DFT results

Crystal	Symmetry	Theory	Result	experiment
cubic GeTe	Fm-3m	r2SCANh	lattice constant a 5.964 Å	a = 6.012 Å (diffraction)
ZrGeTe4	Cmc21	rVV10	lattice constant a 4.071 Å; b-axis length 16.324 Å; c-axis length 11.236 Å	a = 3.979, b = 15.93, c = 10.996 Å (150 K, diffraction, on the paper's own axes)
gamma'-molybdenum monocarbide	-	vdW-DF3-opt2	lattice constant a 3.001 Å; c-axis length 10.673 Å	a = 2.932, c = 10.97 Å (γ′, hexagonal, x-ray diffraction)
Na2CdGe2Se6	Cc	DFT-LDA	lattice constant a 7.381 Å; b-axis length 13.070 Å; c-axis length 11.887 Å; angle β between lattice vectors a and c 98.49 °	-
α-aluminum(III) oxide	R-3c	HSE06 hybrid DFT	lattice constant a 4.754 Å; c-axis length 12.979 Å	a = 4.76, c = 12.991 Å (hexagonal, single crystal)
Cu2O2Sr	I41/amd	B3LYP	lattice constant a 5.618 Å; c-axis length 9.802 Å	a = 5.469, c = 9.826 Å (powder)
uranium disilicide	I41/amd	rev-vdW-DF2	lattice constant a 3.890 Å; c-axis length 14.173 Å	a = 3.98 Å (X-ray diffraction)
alpha-vanadium hemicarbide	-	HSE06+D3	lattice constant a 4.391 Å; b-axis length 5.688 Å; c-axis length 4.877 Å	a = 4.57, b = 5.742, c = 5.026 Å (diffraction, on the paper's own axes)